We ran SOGGA on AgNiIn2 (space group P-6m2) and found that its cell volume per atom is 17.6 Å³ per atom. We ran r2SCAN on InMg2Pt3 (space group P4/mmm) and found that its cell volume per atom is 16.3 Å³ per atom. When NbS2Se2W (space group P-6m2) (2 + 2 superlattice) is calculated with GFN1-xTB (tight binding) (remark: doubtful: it relaxed to a cell whose proportions differ from the given one's by over 8%), the cell volume per atom is 17.3 Å³ per atom. We ran SevenNet-0 (machine-learned potential) on CY5 (space group R-3m) and found that its cell volume per atom is 27.8 Å³ per atom. We ran HSE06 on ZnIn2GeAs2P2 (space group P-421m) (2 + 2 superlattice) and found that its cell volume per atom is 24.1 Å³ per atom. When cubic perovskite KO3Ta is calculated with PBEsol, the cell volume per atom is 12.7 Å³ per atom. As measured, it has a volume of 12.69 Å³/atom (298 K, diffraction). We ran PBEsol on Ag2LaY (space group Fm-3m) and found that its cell volume per atom is 24.8 Å³ per atom. When CoCrFeRu (space group Pmm2) (2 + 2 superlattice) is calculated with MACE-MPA-0 (machine-learned potential), the cell volume per atom is 11.8 Å³ per atom. We ran BEEF-vdW on Pb3SSeSn3Te4 (space group P1) (2 + 2 superlattice) and found that its cell volume per atom is 33.8 Å³ per atom. We ran PBEsol on SeTeZr2 (space group Pmc21) and found that its cell volume per atom is 22.0 Å³ per atom. When V2CrAl (space group P42/mmc) is calculated with PBEsol, the cell volume per atom is 12.8 Å³ per atom. When Cd5S2Te4Zn (space group P3m1) is calculated with r2SCAN, the cell volume per atom is 30.7 Å³ per atom. We ran PBEsol on D022 Al3Nb (space group I4/mmm) and found that its cell volume per atom is 15.7 Å³ per atom. We ran BLYP on Ca2O6SiZr (space group P4/mmm) (1 + 1 superlattice) and found that its cell volume per atom is 12.3 Å³ per atom. We ran r2SCAN on Ge2V (space group I4/mmm) and found that its cell volume per atom is 14.5 Å³ per atom. When AlCoFeGaIr2Mn2 (space group Pmm2) (1 + 1 superlattice) is calculated with PBEsol, the cell volume per atom is 12.4 Å³ per atom. When Cl2Cu2IRb (space group P21/m) is calculated with SevenNet-l3i5 (machine-learned potential) (remark: doubtful: it relaxed to a cell whose proportions differ from the given one's by over 8%), the cell volume per atom is 28.9 Å³ per atom. When SrSiO3 (space group Pm-3m) is calculated with SevenNet-l3i5 (machine-learned potential), the cell volume per atom is 10.1 Å³ per atom. Measurements on SrSiO3 (C2/c) find a volume of 14.92 Å³/atom (293 K, diffraction). When Nb2SSe (space group Pmm2) (3 + 3 superlattice) is calculated with PBEsol, the cell volume per atom is 16.2 Å³ per atom. When ORb (space group Cmce) is calculated with SevenNet-0 (machine-learned potential), the cell volume per atom is 23.2 Å³ per atom. When InSn (space group P-6m2) (1 + 1 superlattice) is calculated with LDA, the cell volume per atom is 25.0 Å³ per atom. When Hf2WAl2Ga (space group C2/m) is calculated with PET-OMat-S (machine-learned potential), the cell volume per atom is 17.5 Å³ per atom. We ran r2SCAN on AuCuGa2Ta8 (space group P422) (1 + 1 superlattice) and found that its cell volume per atom is 16.9 Å³ per atom. When TiNbIr2SiGe (space group P3m1) (1 + 1 superlattice) is calculated with MS-PBEl, the cell volume per atom is 14.8 Å³ per atom. We ran PBEsol on BaCaZn2Bi2H2 (space group Pm) (2 + 2 superlattice) and found that its cell volume per atom is 21.8 Å³ per atom. When HfNiPdZn (space group F-43m) is calculated with r2SCAN, the cell volume per atom is 14.8 Å³ per atom. We ran PBEsol on Hf2Si4TaW4Zr (space group Amm2) (1 + 1 superlattice) and found that its cell volume per atom is 15.7 Å³ per atom. We ran r2SCAN on Ba2GaHg3Sr2 (space group Pmm2) (1 + 1 superlattice) and found that its cell volume per atom is 35.0 Å³ per atom. When HfTiInAl (space group P4mm) is calculated with HSE12s+SOC, the cell volume per atom is 18.8 Å³ per atom. When BaOSnSr2 (space group P4/mmm) is calculated with PBEsol, the cell volume per atom is 28.2 Å³ per atom. We ran PET-OMat-S (machine-learned potential) on Pt4V (space group I4/m) and found that its cell volume per atom is 15.0 Å³ per atom. When Al2AsGaInPSb2 (space group P1) (2 + 2 superlattice) is calculated with PBEsol, the cell volume per atom is 26.2 Å³ per atom.